Simulation summary

formula, space group, system, theory, remark, result, measured
TiF, P42/mmc, at 10 GPa, DFT (LDA), -, volume 12.0 Å³ per atom, -
HfZr2TiO8, Amm2, -, DFT-PBE, -, volume 11.2 Å³ per atom, -
Hf3Zr2N5, R-3m, -1% biaxial strain in the (0001) plane, DFT-PBE, -, volume 11.8 Å³ per atom, -
ordered Ge2.5Si0.5N4, R-3m, ε_biax = -1.5% in the (0001) plane, PBE+D3(BJ), -, calculated smallest direct gap 2.081 eV, -
Al3 As2 P1, Imm2, -1% uniaxial deformation along [100], DFT-PBE, -, static dielectric constant 11.1, -
orthorhombic lutetium chromite, -, -, DFT-PBEsol, not the ground state, lattice constant a 5.494 Å; lattice constant b 7.426 Å; lattice constant c 5.123 Å; density 8.738 g/cm³; mean distance to the nearest neighbour 2.010 Å; shortest distance from Lu to its first shell of neighbours 2.167 Å, "a = 5.502, b = 7.481, c = 5.179 Å (orthorhombic perovskite (GdFeO3 type), 295 K, Pnma setting, neutron powder diffraction, on the paper's own axes)"
In1 N4 Sc2 Y1, P4mm, ε_biax = -2.25% in the (001) plane, GW (G0W0 from PBE), -, calculated smallest direct gap 1.234 eV, -
Hg1 Pb2 S3, P3m1, -, DFT-PBE, doubtful: it includes the strain energy of another functional's geometry, formation energy -0.27 eV per atom, -
ordered Ga0.75Al0.25As0.75Sb0.25, Amm2, -, HSE06@PBE, -, calculated band gap 0.95 eV, -
Al2 Ga1 Mg2 Mn1, C2/m, -, DFT-PBE, -, formation energy -0.14 eV per atom, -
wurtzite BeSe, P63mc, +1.5% biaxial strain in the (0001) plane, MACE-MPA-0 (machine-learned potential), -, volume 18.3 Å³ per atom, -
ordered Cd0.5Zn0.5Se0.5Te0.5, Pmm2, ε_biax = -2.4% in the (100) plane, SevenNet-l3i5+D3(BJ) (machine-learned potential), without LO-TO splitting, highest zone-center phonon 201 cm⁻¹, -